GGA-PBE run on Ga2B3N3P2 [Cm], at 5 GPa finished: volume = 10.2 Å³/atom
GFN1-xTB (tight binding) run on C₃Si [#160], biaxially strained by -0.75% in the (0001) plane finished: volume = 8.2 Å³/atom
GGA-PBEsol run on N₃TaW₂ [#190], biaxially strained by -1.2% in the (0001) plane finished: volume = 10.1 Å³/atom
PBEsol+D3 run on Hg2SSe [P-4m2], -0.5% biaxial strain in the (001) plane finished: volume = 25.8 Å³/atom
PET-OMat-S (machine-learned potential) run on ordered Cd₀.₅Zn₀.₅O [#160], biaxially strained by +2% in the (0001) plane finished: volume = 14.9 Å³/atom
GFN1-xTB (tight binding) run on In2GaAl2P5 [R3m], +1% biaxial strain in the (10-10) plane finished: volume = 23.7 Å³/atom
GGA-PBE run on MnP-type NiSi [Pnma] finished: volume = 12.2 Å³/atom [observed: volume 12.10 Å³/atom (diffraction)]
EAM (force field) run on NiCu [Cmmm] finished: volume = 11.9 Å³/atom
MACE-MPA-0+D3(BJ) (machine-learned potential) run on CuMn2SbSe4 [Cm] finished: volume = 23.4 Å³/atom
r²SCAN run on ordered Mg₀.₂₅Cd₀.₂₅Zn₀.₅O [#6] finished: volume = 12.9 Å³/atom
GGA-PBEsol run on CoFeNiPt [#47], uniaxial [010] strain of -0.5% finished: volume = 11.9 Å³/atom
PBE+U run on F₆Mn₂Rb [#74] finished: volume = 17.1 Å³/atom
GGA-PBE run on As₂AuIn [#123] finished: volume = 21.7 Å³/atom
rigid-ion Morse (force field) run on MnGeO3 [R3c], -3.6% biaxial strain in the (0001) plane finished: volume = 9.5 Å³/atom [observed: unstrained MnGeO3 (Pbca): volume 12.07 Å³/atom (diffraction)]
GGA-PBEsol run on V4GeSi7 [C2] finished: volume = 12.7 Å³/atom
PET-OMat-S (machine-learned potential) run on CoVSi2 [Pmmm] finished: volume = 11.8 Å³/atom